* monoclinic TiS2I2 (No. 12): ωB97X calculated largest gap near E_F 6.314 eV, calculated highest occupied to lowest unoccupied eigenvalue gap 6.314 eV
* trigonal ordered SnS1.6Se0.4 (No. 164): HSE06+D3(BJ) calculated largest gap near E_F 1.585 eV, calculated highest occupied to lowest unoccupied eigenvalue gap 1.585 eV; vs experimental value: SnS1.6Se0.4 (alloy, P-3m1): optical gap = 1.9 eV (300 K, piezoreflectance)
* Zn3HgS3Se (Amm2): hybrid DFT (HSE06) volume 22.1 Å³/atom
* gamma-calcium sulphate (No. 181): DFT (r2SCAN) a-axis lattice constant 6.987 Å, unit-cell edge length c 6.280 Å; vs experimental value: a = 6.969, c = 6.303 Å (γ (soluble anhydrite), neutron powder diffraction)
* orthorhombic strontium orthostannate (Sr2SnO4) (No. 64), Rh_Sn center, 1-in-4 replacement: r²SCAN+rVV10 energy of substitution 3.31 eV
* triclinic In3Ga4Sb7 (indium gallium antimonide) (No. 1), Sb_i⁰ center, relative to the pure elements, supercell of 28 atoms: PET-OMat-S+D3(BJ) (machine-learned potential) E_form 2.30 eV
* Ca-Pt-Al compound CaPtAl2, (11-20) film, thickness t ≈ 9 Å (ordered-cell indices), Ga substitution at the outermost Al sites: DFT (r2SCAN) D(E) averaged from about 0.2 eV below to about 0.2 eV above E_F 0.431 states/eV per atom
* monoclinic InAl7As7Sb (No. 8), P_As center (site 1 of 7), 1-in-21 replacement: DFT (LDA) (remark: doubtful: it includes the strain energy of another functional's geometry) energy of substitution -0.18 eV
* Rh2CoSe6 (C2/m): DFT-PBEsol K_0 111 GPa
* rhombohedral Nb-Zn compound Nb6Zn7 (No. 166), Ta_Nb center (15-fold site), 1-in-24 replacement: DFT (r2SCAN) D(E) averaged from about 0.4 eV below to about 0.4 eV above E_F 0.601 states/eV per atom
* Cs8S2TeSe (C2/m): WC (remark: doubtful: it includes the strain energy of another functional's geometry) mixing energy relative to Cs4SSe and Cs4STe in the R-3m structure 1.584 meV atom⁻¹
* Zn2SiO4 (I-42m), (100) surface, 9.4 Å film: DFT (LDA) valence band maximum below the vacuum level 8.01 eV